Within r2SCAN+rVV10, triclinic Mn2As2Se5S3 in P1, triclinic is found to have a net spin moment of 0.4 μB per atom.
A two-dimensional (2D) nanosheet of orthorhombic VSe2 in Cmce, orthorhombic (2-layer) was studied in DFT (LDA), where its net spin moment equals 0.3 μB per atom.
trigonal Mo2FeRbO8(10-10) surface in P-3, trigonal (t_film = 14.8 Å) was studied in HSEsol (remark: not the ground state), where its net spin moment equals 0.4 μB per atom.
Within HSE06+D3(BJ), trigonal Cr2TaS6 in P-31m, trigonal is found to have a net spin moment of 0.6 μB per atom.
Within r2SCAN-L, trigonal Ni2Co in P-3m1, trigonal is found to have a net spin moment of 1.0 μB per atom.
monoclinic Ni2Pt3Ir5 in Cm, monoclinic was studied in DFT-PBEsol, where its net spin moment equals 0.1 μB per atom.
Within hybrid DFT (HSE06), double perovskite RhZnLa2O6 is found to have a net spin moment of 0.1 μB per atom.
Within DFT (r2SCAN), rhombohedral Cu4Ni3Co(11-20) surface in R3m, rhombohedral (t_film = 6.2 Å) is found to have a net spin moment of 0.5 μB per atom.
orthorhombic AlCe in Cmcm, orthorhombic was studied in DFT (r2SCAN), where its net spin moment equals 0.5 μB per atom. Experiment gives it a saturation moment per atom of 0.8 μB (in a saturating field, 2 K, magnetisation at 140 kOe).
trigonal W3V4Ti2(10-11) surface in P-3m1, trigonal (t_film = 10.2 Å) was studied in hybrid DFT (HSE06), where its net spin moment equals 0.8 μB per atom.
Within hybrid DFT (HSE06), tetragonal Mn3Sr2As2O2 in I4/mmm, tetragonal is found to have a net spin moment of 1.4 μB per atom.
Within optB86b-vdW, trigonal Ga3Fe2 in P-3m1, trigonal is found to have a net spin moment of 0.8 μB per atom.